Simulation summary

revPBE predicts that Co1 Sc2 (space group I4/mcm) has a lattice parameter along the a axis of 6.352 Å and a lattice parameter c of 5.676 Å. In the lab, Co1 Sc2 (I4/mcm) shows a = 6.375, c = 5.616 Å (CuAl2 type). HSE06 predicts that L12 uranium trialuminide has a volume of 19.7 Å3/atom. In experiments on UAl3 (Pm-3m), the volume is 19.23 Å³/atom (diffraction). AM05 predicts that euclase (BeAlSiO4(OH)) has a lattice parameter along the a axis of 4.646 Å, a length of lattice vector b of 14.393 Å, a lattice parameter c of 4.801 Å and a β of 100.28 degrees. Experiment gives BeAlSiO4(OH) (P21/c) c = 4.633 Å (euclase, monoclinic, single crystal, 300 K, P21/a setting, single-crystal XRD, on the paper's own axes). optB88-vdW predicts that cesium antimony bromide (Cs3Sb2Br9) (space group P-3m1) has a computed Eg (direct) of 1.84 eV. Measurements on Cs3Sb2Br9 (P-3m1) find an optical gap of 2.3 eV (trigonal). r2SCAN+rVV10 predicts that monoclinic zinc tungstate has a lattice parameter along the a axis of 4.656 Å, a length of lattice vector b of 5.697 Å, a lattice parameter c of 4.902 Å and a β of 90.47 degrees. When it is measured, a = 4.68, b = 5.712, c = 4.933 Å (wolframite, powder x-ray diffraction, on the paper's own axes). HSEsol gives α-lithium iridate a computed Eg (direct) of 1.21 eV. In the lab, it shows a band gap of 0.34 eV (optical conductivity onset). G0W0 from HSE06 gives erlichmanite (osmium disulfide) (at the r²SCAN equilibrium geometry) a computed Eg (direct) of 1.11 eV. BEEF-vdW gives cubic perovskite rubidium cobalt fluoride a ΔHf of -2.35 eV atom⁻¹. PBEsol predicts that ordered GaSn0.5Ge0.5S3 (space group Fdd2) has a volume of 23.4 Å3/atom. Experimentally, it has a volume of 23.79 Å³/atom (298 K, diffraction). LDA gives K2Cd(CN)4 (space group Fd-3m) a lattice parameter along the a axis of 12.465 Å. Measurements on it find a = 12.87 Å (H1_1 (spinel type), diffraction). PBE0 predicts that magnesium antimonide (Mg3Sb2) (space group P-3m1) has a volume of 26.1 Å3/atom. In experiments on it, the volume is 26.18 Å³/atom (diffraction). optB88-vdW predicts that Au2 Hf1 (space group I4/mmm) has a net magnetic moment μ of 0.00 μ_B/atom. LAK predicts that MnP-type NiSi (space group Pnma) has an effective isotropic shear modulus μ of 83.2 GPa, an E (polycrystalline average) of 214 GPa, an isotropic Poisson ratio ν of 0.285, an elastic modulus C11 of 273 GPa, an elastic modulus C12 of 160 GPa and an elastic modulus C13 of 79.3 GPa. In the lab, NiSi (Pnma) shows a Young's modulus of 132 GPa (average in polycrystalline thin film). vdW-DF2 predicts that ZnSO4·7H2O (space group P2_12_12_1) has a volume of 9.4 Å3/atom. r2SCAN gives L12 FePd3 (space group Pm-3m) a lattice parameter along the a axis of 3.862 Å. When it is measured, a = 3.855 Å (Cu3Au type, X-ray diffraction). r2SCAN gives Ruddlesden-Popper Sr2TiO4 (space group I4/mmm) a ΔHf of -3.36 eV atom⁻¹. Experiment gives it a formation enthalpy of -2288 kJ/mol (298 K, Kubaschewski's thermochemical tables). optB86b-vdW gives body-centered cubic rubidium a volume of 84.7 Å3/atom. In the lab, Rb (Im-3m) shows a volume of 88.56 Å³/atom (90 K, diffraction). HSE06 predicts that CsCl-type RuGa has a net magnetic moment μ of 0.00 μ_B/atom. rVV10 predicts that ZrIr (space group Pm-3m) has a lattice parameter along the a axis of 3.334 Å. As measured, it has a = 3.318 Å (B2). PBE+D3 predicts that hexagonal close-packed zinc has a bulk modulus B0 of 84 GPa. Experiment gives it a bulk modulus of 70 GPa (polycrystal, 293 K). r2SCAN+D3 predicts that GaCl3 (space group C2/m) has a lattice parameter along the a axis of 11.990 Å, a length of lattice vector b of 6.799 Å, a lattice parameter c of 7.004 Å and a β of 125.79 degrees. PBE predicts that alpha-germanium selenide has an optical dielectric constant of 14.3. BLYP predicts that NiSO4 (space group Cmcm) has a ΔHf of -1.05 eV atom⁻¹. As measured, NiSO4 (Cmcm) has a formation enthalpy of -873 kJ/mol (powder, 298.15 K, calorimetry). HSE06 gives Cu3 K3 S7 Th2 (space group Cmcm) a computed Eg (direct) of 2.43 eV. In experiments on it, the optical gap is 2.49 eV (at an unstated temperature, by optical spectroscopy). PBE predicts that GaNb4S8 (space group F-43m) has a lattice parameter along the a axis of 10.072 Å. Experimentally, it has a = 10.02 Å (X-ray diffraction). PBE0 predicts that calomel (mercurous chloride) (remark: the highest polar mode's) has a zone-center TO phonon frequency of 253 cm-1. rev-vdW-DF2 predicts that Na3WO4Cl (space group P4/nmm) has a ΔHf of -2.21 eV atom⁻¹. BEEF-vdW predicts that zincblende boron nitride has a zone-center TO phonon frequency of 1021 cm-1. In experiments on it, the zone-centre TO phonon is 1054.7 cm⁻¹ (cubic, zinc blende, 298 K, Raman scattering). r2SCAN predicts that orthorhombic gadolinium manganite has a spin magnetic moment μS on the gadolinium atom of 6.85 Bohr magnetons and a spin magnetic moment μS on the manganese atom of 3.27 Bohr magnetons. r2SCAN gives delta-YH2 (space group Fm-3m) a ΔHf of -0.80 eV atom⁻¹. Experimentally, YH2 (Fm-3m) has a formation enthalpy of -225 kJ/mol. BLYP gives pyrochlore Sn2Ta2O7 a ΔHf of -2.33 eV atom⁻¹. PBE+D3 gives 3R-copper indium oxide (remark: the highest polar mode's) a zone-center TO phonon frequency of 600 cm-1.